DFT results

When SnO2 in I4/m (+1.6% uniaxial strain along [001]) is calculated with PBE, the average volume per atom is 16 Å^3/atom. Measurements on unstrained SnO2 (P42/mnm) find a volume of 11.92 Å³/atom (diffraction).
We ran PBE on NbP in I4_1md (-1% biaxial strain in the (001) plane) and found that its average volume per atom is 16 Å^3/atom.
When hexagonal Ge2Sb2Te5 in P-3m1 is calculated with rVV10, the average volume per atom is 32 Å^3/atom.
We ran MEAM (force field) on AlN in F-43m (+0.8% biaxial strain in the (001) plane) and found that its average volume per atom is 10 Å^3/atom. Experiment gives unstrained AlN (P63mc) a volume of 10.43 Å³/atom (diffraction).
When AlGaIn2N4 in R3m is calculated with PBEsol, the average volume per atom is 13 Å^3/atom.
When Sn2Ag3Pd3 in Pmm2 (-0.8% biaxial strain in the (100) plane) is calculated with PET-MAD-S 1.6 (machine-learned potential), the average volume per atom is 17 Å^3/atom.
When Nb2CAl in R-3m is calculated with SevenNet-0 (machine-learned potential), the average volume per atom is 15 Å^3/atom.
When Al3B3N5P in P3m1 is calculated with PBE+D3(BJ), the average volume per atom is 12 Å^3/atom.
When HfMo5N6 in P-6m2 is calculated with PBE, the average volume per atom is 10 Å^3/atom.
When Pt4MgLi in P-6 (+3.6% biaxial strain in the (0001) plane) is calculated with MACE-MPA-0 (machine-learned potential), the average volume per atom is 16 Å^3/atom.
We ran PBE on Pt2Co3W5 in P4/mmm and found that its average volume per atom is 14 Å^3/atom.
We ran rigid-ion Morse (force field) on karrooite (Ti2MgO5) in Cmcm and found that its average volume per atom is 12 Å^3/atom. Measurements on Ti2MgO5 (Cmcm) find a volume of 11.37 Å³/atom (diffraction).
When brunogeierite (GeFe2O4) (no spin) is calculated with PBEsol, the average volume per atom is 10 Å^3/atom. When GeFe2O4 (Fd-3m) is measured, the volume is 10.63 Å³/atom (diffraction).
We ran PBE on ZrHfAl4C5 in R3m (-0.8% biaxial strain in the (0001) plane) and found that its average volume per atom is 12 Å^3/atom.
When GaInNa2 in F-43m is calculated with r2SCAN, the average volume per atom is 22 Å^3/atom.
When WS3 in P4/nmm is calculated with PBE+D3(BJ), the average volume per atom is 28 Å^3/atom.